We ran GFN1-xTB (tight binding) on TaSi₄Ge₅ in I-4m2, tetragonal and found that its average volume per atom is 23 Å³/atom. We ran PET-OMat-S+D3(BJ) (machine-learned potential) on SnC in P63/mmc and found that its average volume per atom is 21 Å³/atom. When LaCuOSe in P4/nmm, tetragonal (-0.8% isotropic strain within the (001) plane) is calculated with r2SCAN+D3(BJ), the average volume per atom is 18 Å³/atom. Experiment gives unstrained LaCuOSe (P4/nmm) a volume of 18.19 Å³/atom (diffraction). When SnPt₂S₆ (tin platinum sulfide) in P-31m, trigonal (-1% isotropic strain within the (0001) plane) is calculated with SevenNet-l3i5+D3(BJ) (machine-learned potential), the average volume per atom is 20 Å³/atom. When ZnAl₂Se₄ (zinc aluminum selenide) in Fd-3m, cubic is calculated with r2SCAN meta-GGA, the average volume per atom is 21 Å³/atom. In experiments on ZnAl2Se4 (I-4), the volume is 23.58 Å³/atom (diffraction). When intermetallic Ir₂Cu in I4/mcm, tetragonal is calculated with PET-OMat-S (machine-learned potential), the average volume per atom is 14 Å³/atom. We ran DFT (PBEsol) on GaAl₂N₃ (gallium aluminum nitride) in P-3m1, trigonal (+2.4% isotropic strain within the (10-10) plane) and found that its average volume per atom is 9 Å³/atom. When Ba₂SbTaO₆ in P4/mmm, tetragonal (under 8 GPa pressure) is calculated with PET-OMAD-S (machine-learned potential), the average volume per atom is 14 Å³/atom. We ran DFT (PBEsol) on L12 FeNi₃ and found that its average volume per atom is 11 Å³/atom. Measurements on it find a volume of 11.14 Å³/atom (diffraction). When InScAl₂N₄ (indium scandium aluminum nitride) in P3m1, trigonal is calculated with DFT (PBE), the average volume per atom is 13 Å³/atom. We ran DFT (PBEsol) on Cu₂NF in P-4m2, tetragonal and found that its average volume per atom is 11 Å³/atom. We ran GFN1-xTB (tight binding) on GaP in P63/mmc (remark: doubtful: it relaxed to a cell whose proportions differ from the given one's by over 8%) and found that its average volume per atom is 31 Å³/atom. In experiments on GaP (F-43m), the volume is 20.24 Å³/atom (diffraction). We ran GFN1-xTB (tight binding) on InN in F-43m and found that its average volume per atom is 17 Å³/atom. As measured, InN (P63mc) has a volume of 15.39 Å³/atom (diffraction). When MgSn2O3 in P21/m is calculated with SevenNet-l3i5 (machine-learned potential), the average volume per atom is 19 Å³/atom. We ran r2SCAN meta-GGA on ZrTiVN₃ (zirconium titanium vanadium nitride) in P3m1, trigonal (ε_[1-100] = -1.6%, uniaxial) and found that its average volume per atom is 10 Å³/atom. We ran PET-MAD-S 1.6 (machine-learned potential) on Si₂CGe in P3m1, trigonal (under 2 GPa pressure) and found that its average volume per atom is 15 Å³/atom.